Calculated properties

Calculations on α-cadmium indium selenide with DFT-r2SCAN yield an E_form of -0.73 eV atom⁻¹.

With CAM-B3LYP+SOC, we obtain for tetragonal SrPbCr2O8 (space group I-4m2) a cell volume per atom of 15.7 Å3/atom.

With DFT-HSE06, we obtain for La3Y2LuO9 (space group P3m1) (-1.5% biaxial strain in the (10-10) plane) a calculated direct band gap of 4.999 eV.

With HSE12, we obtain for hexagonal ordered SrAgP0.5Sb0.5 (space group P-6m2) (P = 0.5 GPa) (remark: doubtful) a calculated band-gap energy of 0.49 eV.

Calculations on a freestanding sheet of Pt3S2Te2Se2 (isotropic in-plane strain of -1%) with DFT-r2SCAN yield a strain energy of 2.666 meV/atom and an average in-plane stress (tensile positive) of -1.051 N/m.

In experiments on MgSiN2 (Pna21) at ambient pressure, the band gap is 5.6 eV (X-ray emission and absorption). With MN15, we obtain for orthorhombic MgSiN2 (space group Pna21) (at 2 GPa) a calculated band-gap energy of 7.38 eV.

With rev-vdW-DF2, we obtain for orthorhombic Li2CaAsP (space group Fmm2) (ordered Fmm2 structure) (remark: doubtful: it includes the strain energy of another functional's geometry) an E_form of -0.85 eV atom⁻¹.

With DFT-PBEsol, we obtain for trigonal MgLuNi2P2 (space group P-3m1) a B0 of 111 GPa.

With r2SCAN+D3(BJ), we obtain for trigonal NbMo3S7Se (space group P3m1) an elastic stiffness constant C33 of 55.34 GPa, an elastic stiffness constant C44 of 13.69 GPa and a Poisson's ratio from the Hill-averaged bulk and shear moduli of 0.240.

With DFT-PBEsol, we obtain for triclinic V2AgO6 (space group P-1) a net spin moment of 0.11 μB/atom.

Calculations on monoclinic Mg4CdZnS6 (space group P2/m) (P = 4 GPa) with TASK yield an electron effective mass of 0.37 m_e.

With CHGNet 0.3.0 (machine-learned potential), we obtain for triclinic CoMn2NbO6 (space group P1) a B0 of 102 GPa.

Calculations on rhombohedral MoSi4C5 (space group R3m) ((0001) plane strained biaxially by -0.5%) with DFT (LDA) yield a density of states within about 0.2 eV of the Fermi energy of 0.141 states/eV per atom.

In the lab, unstrained C16H11ClO (P1) shows a volume of 10.22 Å³/atom (100 K, diffraction). With r2SCAN+D3(BJ)-ATM, we obtain for triclinic C16H11ClO (space group P1) ((001) plane strained biaxially by +1%) a cell volume per atom of 10.2 Å3/atom.

With mTASK, we obtain for C2H8IN (space group C2/m) an electron effective mass of 0.88 m_e.

With vdW-DF2, we obtain for trigonal Co6PtGe4 (space group P3m1) a net spin moment of 0.33 μB/atom.

Calculations on tetragonal FeRh4ZnCd2 (space group P4/mmm) (using the FeRh4ZnIn2 cell parameters) with DFT-PBEsol yield a calculated band-gap energy of 0.00 eV.

With PET-MAD-S 1.6 (machine-learned potential), we obtain for tetragonal Zr2Pt3 (space group I4/mmm) a lowest optical phonon frequency at Γ (imaginary shown as negative) of 58.45 cm⁻¹.

Calculations on cubic ScIr2Cd (space group Fm-3m) with optB86b-vdW yield a cell volume per atom of 16.6 Å3/atom.

In the lab, unstrained Zn3P2 (P42/nmc) shows a band gap of 1.51 eV (300 K). Calculations on α-zinc phosphide (under uniaxial strain of +2.4% in the [001] direction, other dimensions fixed) with PBE0@PBE yield a calculated direct band gap of 1.816 eV.

Experiment gives NpSi2 (tetragonal, C_c (ThSi2 type), I41/amd) a density of 9.03 g/cm³ (calculated from lattice constants, X-ray). With DFT-PBEsol, we obtain for monoclinic neptunium disilicide (space group C2/c) a cell length a of 5.487 Å, a cell parameter along the b axis of 5.481 Å, a cell parameter along the c axis of 7.520 Å, a density of 9.216 g/cc, an average distance from each atom to its closest neighbor of 2.502 Å and a lattice angle β of the conventional cell of 110.9 °.

With r2SCAN+rVV10, we obtain for CrBr2 (space group C2/m) a G_Hill of 10.67 GPa, an isotropic Young's modulus in the Voigt–Reuss–Hill (VRH) scheme of 27.20 GPa, a maximum local spin moment of 3.681 μ_B and a Poisson's ratio from the Hill-averaged bulk and shear moduli of 0.275.

Calculations on triclinic C10H11NTe (space group P-1) with r2SCAN+D3(BJ) yield a hole effective mass (harmonic mean over directions) of 3.209 m_e.

In the lab, HfPt3 (P63/mmc) shows a volume of 15.83 Å³/atom (diffraction). Calculations on L12 HfPt3 (space group Pm-3m) with PET-OMat-S (machine-learned potential) yield a cell volume per atom of 16.4 Å3/atom.

With DFT-PBEsol, we obtain for tetragonal Fe2PtAl3 (space group P4/mmm) an E_form of -0.60 eV atom⁻¹.

Calculations on SrCaW2O8 (space group I-4) with DFT-r2SCAN yield an E_form of -2.87 eV atom⁻¹.

With DFT-r2SCAN, we obtain for rhombohedral YNiCuZn (space group R3m) a density of states within about 0.2 eV of the Fermi energy of 0.540 states/eV per atom and a ⟨vF⟩ of 5.452 10⁵ m/s.

Calculations on La2YScO6 (space group P-6m2) (-2% uniaxial strain along [0001]) with DFT-HSE06 yield a cell volume per atom of 19.3 Å3/atom.

With PET-MAD-S 1.6 (machine-learned potential), we obtain for cubic Cd2Pd6B (space group Fm-3m) an E_form of -0.47 eV atom⁻¹.

With DFT-r2SCAN, we obtain for tetragonal ordered MnGa0.5Al0.5 (space group P4/mmm) (remark: doubtful) an E_form of -0.21 eV atom⁻¹.

With DFT-PBEsol, we obtain for tetragonal TiRuAl5 (space group P4/mmm) a calculated band-gap energy of 0.00 eV.

Calculations on FeBSi (space group C2/m) with MACE-MPA-0 (machine-learned potential) (remark: without LO-TO splitting) yield an ω_max(Γ) of 530 cm⁻¹.